formula	space group	functional	volume [A^3/atom]	measured
HgTe (mercury telluride)	F-43m	r²SCAN	35.4	volume 34.01 Å³/atom (diffraction)
ZrCu6Si2 (zirconium copper silicide)	P4/mmm	r²SCAN	13.1	-
TmNiGe3 (thulium nickel germanide)	Cmmm	r²SCAN	17.4	-
intermetallic V2WCr	Immm	r²SCAN	13.4	-
NaZnGe (sodium zinc germanide)	Imm2	r²SCAN	19.3	-
pyrochlore Lu2Ti2O7	-	r²SCAN	11.4	-
intermetallic Ba6Zn2Ga	I4/mmm	r2SCAN+rVV10	42.6	-
PtSeS	P3m1	r2SCAN+rVV10	19.8	-
intermetallic HfRh3	Pm-3m	r²SCAN	15.0	volume 14.96 Å³/atom (diffraction)
ordered Pt3Cd0.5Zn1.5	P21/m	r²SCAN	15.0	-
Zn3BeSe4 (zinc beryllium selenide)	I-42m	HSE06+D3	20.6	-
intermetallic La8Ir24GaAl15	Cmm2	r²SCAN	17.5	-